Computed values

Task: estimate the HSE12s result for Sc2CI2 (P-3m1).
Answer: calculated bandgap energy 0.79 eV

Q: What does TM give for FeCoMn (Pnma) (+1% uniaxial strain along [010])?
A: The N(E) within ~0.4 eV of EF is 1.263 states/eV per atom.

Task: estimate the r²SCAN result for CsBrI6 (R-3m).
Answer: 50th-percentile optical transition energy 3.093 eV

Q: What does HSE06+D3 give for ordered In0.875Ga0.125Se0.5S0.5 (P3m1)?
A: The V/N is 27.9 Å^3/atom.

Q: What does WC give for Mg2CdS2Te (Cmc2_1)?
A: The calculated bandgap energy is 2.05 eV.

Q: What does HSE give for TaRh (Pnma)?
A: The N(E) within ~0.4 eV of EF is 0.596 states/eV per atom and the energy per atom referenced to the Pmma structure is 38.53 meV per atom.

Q: What does HSE give for ZrRu2N (P4/nmm) (remark: doubtful: the cell is unstable against strain in DFT)?
A: The Voigt–Reuss–Hill shear modulus is 138.5 GPa, the Young's modulus E in the Hill approximation is 356.4 GPa, the single-crystal elastic constant C11 is 429.1 GPa, the single-crystal elastic constant C12 is 239.4 GPa, the single-crystal elastic constant C13 is 171.1 GPa and the single-crystal elastic constant C33 is 482.1 GPa.

Task: estimate the GGA-PBEsol result for Sr2LiPd4Sb3 (P-4m2) (remark: doubtful).
Answer: N(E) within ~0.2 eV of EF 0.400 states/eV per atom

Q: What does HSE give for PdNiF6 (R-3) (spins up-down-up-down)?
A: The calculated bandgap energy is 2.78 eV.

Q: What does PET-OMat-S (machine-learned potential) give for Rb2GeBr2I2 (I4/mmm)?
A: The Voigt–Reuss–Hill shear modulus is 6.02 GPa, the Young's modulus E in the Hill approximation is 15.72 GPa, the single-crystal elastic constant C11 is 33.10 GPa, the single-crystal elastic constant C12 is 6.34 GPa, the single-crystal elastic constant C13 is 5.30 GPa and the single-crystal elastic constant C33 is 22.73 GPa.

Q: What does HSE03 give for PbGe2F6 (C2/m)?
A: The calculated bandgap energy is 4.09 eV.

Q: What does HSE give for MnCo3 (P6_3/mmc)?
A: The N(E) within ~0.2 eV of EF is 0.187 states/eV per atom, the spin polarisation of the electronic states near the Fermi level is 35.55 % and the maximum site-projected spin moment is 4.051 μB.
In the lab, Co0.75Mn0.25 (alloy, Fm-3m) shows an ordered moment of 0.6 μB (for Co, average moment).

Task: estimate the HSE result for Cd6ZrO8 (Fm-3m) (external pressure of 2 GPa).
Answer: calculated bandgap energy 1.60 eV

Q: What does DFT-LDA give for CsRbSn2O3 (R-3m) (remark: without LO-TO splitting)?
A: The highest Γ-point phonon frequency is 695 cm-1.

Task: estimate the HSE06@PBE result for 2H-LiTaS2 (P6_3/mmc).
Answer: calculated min. direct gap 2.130 eV

Task: estimate the r²SCAN result for ordered Sb2S1.5SeTe0.5 (P3m1) (-0.75% [1-100] uniaxial strain).
Answer: calculated min. direct gap 0.617 eV

Q: What does r²SCAN give for Ti2Mg5 (R-3m)?
A: The N(E) within ~0.2 eV of EF is 0.582 states/eV per atom.

Q: What does mBEEF give for AsSeO (I4/mmm)?
A: The V/N is 16.5 Å^3/atom.

Q: What does TASK give for CuSnCl3 (Pm)?
A: The electron band mass is 0.78 m_e.

Task: estimate the vdW-DF2 result for PdSe (R-3m).
Answer: N(E) within ~0.2 eV of EF 0.721 states/eV per atom and mean carrier speed at the Fermi energy 5.109 10⁵ m/s

Q: What does GGA-PBEsol give for YCo2B2 (Fddd)?
A: The elastic-constant Debye temperature TD is 447.1 K.

Task: estimate the SOGGA result for HfTi5Sn2O (Cm).
Answer: calculated bandgap energy 0.00 eV

Task: estimate the r²SCAN result for Fr3RbBrCl3 (Amm2) (using the Fr3KBrCl3 cell parameters).
Answer: 50th-percentile optical transition energy 10.90 eV

Q: What does rev-vdW-DF2 give for GeSe3 (P2_1/m) (-0.8% (001) biaxial strain)?
A: The calculated bandgap energy is 0.00 eV.
When GeSe3 (amorphous) is measured, the optical gap is 2.04 eV (film, evaporated, as-deposited, Tauc plot).

Q: What does PET-OMat-S (machine-learned potential) give for Li3NbO4 (I-42m) (remark: without LO-TO splitting)?
A: The highest Γ-point phonon frequency is 788 cm-1.

Q: What does MACE-MPA-0 (machine-learned potential) give for ScZrBi (I4/mmm)?
A: The single-crystal elastic constant C44 is 23.69 GPa, the Hill-averaged Poisson ratio is 0.324, the speed of sound (longitudinal, polycrystalline) is 3.777 km s⁻¹, the transverse elastic wave velocity in the polycrystal is 1.928 km s⁻¹ and the elastic-constant Debye temperature TD is 221.6 K.

Q: What does r²SCAN give for CaMnCl5 (C2/c)?
A: The calculated bandgap energy is 0.00 eV.

Q: What does r²SCAN give for Au4S3 (I41/amd)?
A: The N(E) within ~0.4 eV of EF is 0.422 states/eV per atom.

Q: What does PBEsol+DMFT give for ScNi4Zn (F-43m)?
A: The highest long-lived on-site d-electron moment in the paramagnetic (PM) phase is 0.097 μB, the maximum short-time (τ = 0) d-shell moment is 0.992 μB and the QP mass enhancement is 1.504.

Task: estimate the r2SCAN+D3(BJ) result for C6H6N4O2 (P-1) (-1.5% (001) biaxial strain) (remark: doubtful).
Answer: electron band mass 2.41 m_e

Task: estimate the HSE result for CO2 (Fm-3m) (remark: doubtful: it includes the strain energy of another functional's geometry).
Answer: energy per atom referenced to the Cc structure 3767 meV per atom

Task: estimate the GGA-PBEsol result for Hf2CN4 (P-3m1).
Answer: minimum optical phonon frequency ω_min at the Γ point (imaginary modes negative) 115.2 cm-1, average high-frequency dielectric constant 6.537, static refractive index n(0) averaged over directions 2.557 and birefringence (ne − no) 0.385